First-principles data

Ti3VN4 (space group #221) / DFT-PBEsol / net magnetic moment μ 0.09 μB per atom
FrAgF5 (space group #12), (100) surface plane, t_film = 8.9 Å / DFT-r2SCAN / specific surface energy 0.11 J m-2
SrRu2GeP (space group #107), cobalt replacing ruthenium (CoRu), sublattice concentration 1/10 / DFT-PBEsol / substitutional energy 0.15 eV
Ba3Ga2 (space group #15) / DFT-HSE06 (remark: doubtful: it includes the strain energy of another functional's geometry) / ΔEf -0.34 eV/atom
Pd4In3 (space group #148), zinc replacing indium (ZnIn), sublattice concentration 1/12 / DFT-r2SCAN / near-Fermi-level density of states (DOS, window half-width ≈ 0.4 eV) 0.364 states/eV per atom
TiCoCuSn (space group #216), arsenic replacing tin (AsSn), sublattice concentration 1/8 / DFT-r2SCAN / cell parameter a 6.080 Å / average bond length at the dopant site (8 nearest neighbors) 2.548 Å / ΔV_atom/V_atom -0.790 %
TiMoCN (space group #186), sulfur replacing nitrogen (SN), sublattice concentration 1/8 / DFT-PBEsol / substitutional energy 0.90 eV
MnFe5CoGe (space group #6) / DFT-PBEsol / net magnetic moment μ 1.76 μB per atom
HfSiC2 (space group Pmc21), (010) surface, 12.4 Å film / revTPSS / ionization potential 3.58 eV
W2C, (11-20)-cut slab, ≈10 Å thick, W → Mo substitution at the outermost W sites / optB88-vdW / electron work function 3.24 eV
Li2US3 (space group #12), neutral sulfur self-interstitial (S_{i}), periodic cell with 36 atoms / mBEEF / cell spin magnetic moment 10 Bohr magnetons / maximum atom-resolved spin moment 1.909 Bohr magnetons
Rh3CuGa4 (space group #139), (100) surface plane, t_film = 10.1 Å / vdW-DF3-opt2 (remark: doubtful: it includes the strain energy of another functional's geometry) / specific surface energy 1.37 J m-2
Zn7Al (space group #187) / DFT (LDA) / near-Fermi-level density of states (DOS, window half-width ≈ 0.4 eV) 0.240 states/eV per atom
Ti2Ir (space group I4/mmm), (100) surface, 4.6 Å film / DFT (LDA) / electron work function 3.59 eV
ScHf3Te8 (space group #12), nanosheet, 1-layer-thick film / DFT (LDA) / near-Fermi-level density of states (DOS, window half-width ≈ 0.2 eV) 0.216 states/eV per atom
Pd3NiCu2 (space group P4/mmm) / DFT-PBEsol / compression modulus 192 GPa
Ga5NPAs3 (space group #44) / DFT-HSE06 / ΔEf -0.31 eV/atom
Zn3SSeTe (space group #6), antimony replacing tellurium (SbTe) (site 1 of 2), sublattice concentration 1/4 / TM (remark: doubtful: it includes the strain energy of another functional's geometry) / substitutional energy 1.51 eV
Ca3Cu2Al7 (space group #12), iron replacing copper (FeCu), sublattice concentration 1/6 / MACE-MPA-0 (machine-learned potential) / substitutional energy 0.42 eV
Mg6IrZn (space group #139), platinum replacing iridium (PtIr), Pt doping level: 20% / LDA (VWN) / near-Fermi-level density of states (DOS, window half-width ≈ 0.4 eV) 0.325 states/eV per atom
Y3Cu (space group P4/mmm) / r2SCAN+SOC (remark: doubtful: it includes the strain energy of another functional's geometry) / ΔEf -0.08 eV/atom
NbVO5 (space group C2/m), Ti substituting for Nb, 1 in 6 / r2SCAN+D3(BJ) / cell spin magnetic moment 1 Bohr magnetons / maximum atom-resolved spin moment 0.715 Bohr magnetons
LaFeO3 (space group R-3c), (11-20) surface, 5.4 Å film / DFT-PBEsol / net magnetic moment μ 0.72 μB per atom
Cu2HgGeS3Se (space group #8), (010) surface plane, t_film = 11.7 Å / DFT-r2SCAN / electron affinity χ 4.88 eV
Ta2Mn3Ge (space group #166) / DFT-r2SCAN / cell parameter a 4.908 Å / c lattice constant 11.99 Å
CsCu4Se3 (space group #123) / DFT-PBEsol / cell parameter a 3.992 Å / c lattice constant 10.12 Å; vs experimental value: a = 4.09, c = 10.07 Å
ordered In0.25Al0.75N (space group #160), (11-20) surface plane, t_film = 4.8 Å / MVS / ionization potential 5.22 eV
CdZn3Se2Te2 (space group P3m1), (11-20) surface, 4.2 Å film / DFT-PBEsol / calculated bandgap 2.56 eV
MnGeTe3 (space group R-3), sheet, 1 layer / rVV10 / ΔEf 0.04 eV/atom
MnFe2CoNi2 (space group #123) / DFT-PBEsol / ΔEf 0.02 eV/atom
Ru2NiCuAl2 (space group #99), neutral missing aluminum atom (VAl) (14-fold site), pure-element reservoirs, 24-atom supercell / DFT-HSE06 (remark: doubtful: it includes the strain energy of another functional's geometry) / energy of formation 4.60 eV
MgSc2Al9 (space group P4/mmm), neutral Al-on-Mg antisite, 48-atom cell, from the pure elements / BEEF-vdW (remark: doubtful: it includes the strain energy of another functional's geometry) / energy of formation 0.23 eV